Q: What does r²SCAN give for MoWIr₂Co₄ intermetallic (Cm, monoclinic) (2/2 superlattice)?
A: The density is 14.70 g/cm³, the mean distance to the nearest neighbour is 2.568 Å, the lattice constant a is 9.094 Å, the lattice constant b is 5.299 Å, the lattice constant c is 8.439 Å and the β of the conventional cell is 90.00 °.

Task: estimate the r²SCAN result for CsKCAs₂ (C2/m, monoclinic) (2/2 superlattice) (remark: doubtful).
Answer: hole mass (harmonic mean over directions) 1.124 m_e

Task: estimate the GGA-PBEsol result for AgGa3AsPSe2 (Pmm2) (1 + 1 superlattice).
Answer: volume 22.8 Å³/atom

Task: estimate the OFR2 result for VMo₂ intermetallic (P3̄m1, trigonal).
Answer: density of states within about 0.4 eV of the Fermi level 0.628 states/eV per atom

Task: estimate the RPA@r2SCAN result for NbB2 (R-3m).
Answer: energy of formation -0.67 eV/atom
In experiments on NbB2 (P6/mmm), the formation enthalpy is -255.9 kJ/mol (298 K, fluorine bomb calorimetry).

Q: What does HSE06 give for YbPtPb2 (P4/mmm)?
A: The theoretical band gap is 0.00 eV.

Q: What does HSE06 give for LaBrClI (Pm, monoclinic) (1/1 superlattice)?
A: The mean electron mass is 1.10 m_e.

Q: What does r²SCAN give for TiCrAu₁₀ intermetallic (Pmma, orthorhombic) (2/2 superlattice)?
A: The theoretical band gap is 0.00 eV.